DFT results

Al2 N3 Y1 in #36 (+2% axial strain in the [010] direction) was studied in DFT (PBEsol), where its energy relative to the unstrained structure equals 2.545 meV atom⁻¹ and its uniaxial stress (+ tensile, − compressive) equals 3.404 GPa.
Within DFT (PBE), Ge2 Hf1 O8 Ti1 in #6 (+2.4% axial strain in the [010] direction) (remark: doubtful) is found to have a me* of 5.26 m_e.
Within r2SCAN meta-GGA, Br1 Cl1 Cs2 I4 Sn1 in #107 is found to have a volume per atom of 42.7 Å^3/atom.
Within r2SCAN meta-GGA, HgZnSe2 in P3m1 (-0.5% biaxial strain in the (0001) plane) is found to have a volume per atom of 25.9 Å^3/atom.
Within HSE06@PBE, Cs2 I6 In1 K1 in #225 (biaxially strained by +2.4% in the (001) plane, cell otherwise fixed) is found to have a calculated minimum direct band gap of 2.097 eV.
Al3 P2 Sb1 in #156 was studied in PET-OMat-S (machine-learned potential) (remark: without LO-TO splitting), where its highest Γ-point phonon frequency equals 417 cm^-1.
Ge1 O4 Si1 in #109 (+1% axial strain in the [001] direction) was studied in HSE06@PBE, where its calculated minimum direct band gap equals 4.895 eV.
Mo3 N4 Zr1 in #164 (at p = 6 GPa) was studied in r2SCAN meta-GGA, where its calculated VBM–CBM gap equals 0.00 eV.
When FeCo2In (Fm-3m) at ambient pressure is measured, the volume is 11.67 Å³/atom (diffraction). Within DFT (PBEsol), full-Heusler FeCo2In (at p = 6 GPa) is found to have a volume per atom of 12.3 Å^3/atom.
Na1 Sc1 Te2 in #140 was studied in DFT (PBEsol) (remark: doubtful), where its hole effective mass (harmonic mean over directions) equals 0.530 m_e.
Cd8 S7 Se1 in #156 (uniaxially strained by +4.5% along [1-100], zero transverse strain) was studied in DFT-LDA, where its uniaxial stress (+ tensile, − compressive) equals 3.966 GPa.
Al2 As1 Sb1 in #115 was studied in DFT (PBE) (remark: without LO-TO splitting), where its highest Γ-point phonon frequency equals 352 cm^-1.